{"compound": "sodium manganese bismuth oxide Na3Mn2BiO6", "space_group": "C2/m", "system": "at p = 15 GPa", "method": "PBEsol+SOC", "maximum spin magnetic moment on a single atom [μB]": 3.403, "max. abs. orbital moment on a single atom [μB]": 0.001}
{"compound": "manganese(II) chloride", "space_group": "Cmc21", "method": "HISS", "maximum spin magnetic moment on a single atom [μB]": 4.654}
{"compound": "lanthanum manganese oxide La2Mn2O5", "space_group": "Pbam", "method": "vdW-DF2", "maximum spin magnetic moment on a single atom [μB]": 3.367}
{"compound": "Sm4SbSe3", "space_group": "I4/mmm", "method": "HISS", "remark": "doubtful: the cells may be in different spin or electronic states, so their differences needn't come from the stated change", "maximum spin magnetic moment on a single atom [μB]": 5.847}
{"compound": "nickel orthosilicate spinel", "system": "at p = 20 GPa", "method": "mBJ", "maximum spin magnetic moment on a single atom [μB]": 1.759, "experimental value": "Ni2SiO4 (Pnma) at ambient pressure: ordered moment = 2.08 μB (for Ni, 2 K, neutron powder diffraction)"}
{"compound": "gadolinium chromium oxide Gd2CrO6", "space_group": "I-42m", "method": "DFT-PBEsol", "maximum spin magnetic moment on a single atom [μB]": 6.780}
{"compound": "barium nickel fluoride Ba2NiF6", "space_group": "I4/mmm", "method": "DFT-PBEsol", "maximum spin magnetic moment on a single atom [μB]": 1.640, "experimental value": "ordered moment = 1.9 μB (tetragonal, for Ni, 4.2 K)"}
{"compound": "Np-Ni compound NpNi2", "space_group": "R-3m", "system": "uniaxial [0001] strain of +0.5%", "method": "DFT (r2SCAN)", "remark": "doubtful: the result may have an error that comes from the set-up or the analysis", "maximum spin magnetic moment on a single atom [μB]": 3.324}
{"compound": "EuAgTeF", "space_group": "P4/nmm", "method": "hybrid DFT (HSE06)", "maximum spin magnetic moment on a single atom [μB]": 6.886}
{"compound": "Cs2CuMnI5Cl", "space_group": "Fmm2", "system": "spin spiral, turn angle 120°", "method": "HSEsol", "maximum spin magnetic moment on a single atom [μB]": 4.186, "energy difference ΔE with respect to the FM-initialised solution [meV per Mn atom]": 5.182}
{"compound": "magnesium vanadium oxide MgV2O5", "space_group": "Cmcm", "system": "at p = 9 GPa", "method": "DFT (r2SCAN)", "maximum spin magnetic moment on a single atom [μB]": 1.013}
{"compound": "potassium chromium osmium oxide KCrOsO6", "space_group": "P312", "method": "DFT (r2SCAN)", "maximum spin magnetic moment on a single atom [μB]": 2.378}
{"compound": "Ti-Ru-Fe-Al compound TiRuFeAl", "space_group": "F-43m", "method": "DFT (r2SCAN)", "maximum spin magnetic moment on a single atom [μB]": 1.466}
{"compound": "PuAl3", "space_group": "Pm-3m", "system": "+4.5% biaxial strain in the (001) plane, other dimensions held", "method": "DFT-PBEsol", "remark": "doubtful: the result may have an error that comes from the set-up or the analysis", "maximum spin magnetic moment on a single atom [μB]": 4.943}
{"compound": "Ag4Fe2Sn2Se7S", "space_group": "Pm", "system": "at p = 4 GPa", "method": "r2SCAN+rVV10", "maximum spin magnetic moment on a single atom [μB]": 3.316}
{"compound": "Hf-Ti-Mo-Co compound HfTiMoCo", "space_group": "P4mm", "method": "PBEsol+SOC", "remark": "doubtful", "maximum spin magnetic moment on a single atom [μB]": 0.397}
{"compound": "MnNF", "space_group": "Pmn21", "method": "LAK", "maximum spin magnetic moment on a single atom [μB]": 2.624}
{"compound": "V2SnO6", "space_group": "P-31m", "system": "spins alternating (11-20) planes", "method": "TM", "maximum spin magnetic moment on a single atom [μB]": 0.000}
{"compound": "vanadium nickel telluride VNi2Te6", "space_group": "C2/m", "method": "HSE12s", "maximum spin magnetic moment on a single atom [μB]": 2.042}
{"compound": "Gd2MoO6", "space_group": "I-42m", "system": "at 16 GPa", "method": "mBEEF", "maximum spin magnetic moment on a single atom [μB]": 6.820}
{"compound": "hafnium titanium chromium nitride HfTi2Cr2N5", "space_group": "R3m", "system": "R3m ordered phase, 30% dissimilar pairs", "method": "hybrid DFT (HSE06)", "remark": "not the ground state", "maximum spin magnetic moment on a single atom [μB]": 2.502}
{"compound": "NbCr2Se5S", "space_group": "Cm", "system": "+1% strain along [010], no Poisson relaxation", "method": "hybrid DFT (HSE06)", "maximum spin magnetic moment on a single atom [μB]": 3.042}
{"compound": "BaNiC2O6", "space_group": "R-3m", "method": "PBEsol+SOC", "remark": "not the ground state", "maximum spin magnetic moment on a single atom [μB]": 1.631, "max. abs. orbital moment on a single atom [μB]": 0.182}
{"compound": "lanthanum chromium aluminum oxide La2CrAlO6", "space_group": "P4/mmm", "method": "HISS", "remark": "not the ground state", "maximum spin magnetic moment on a single atom [μB]": 2.523}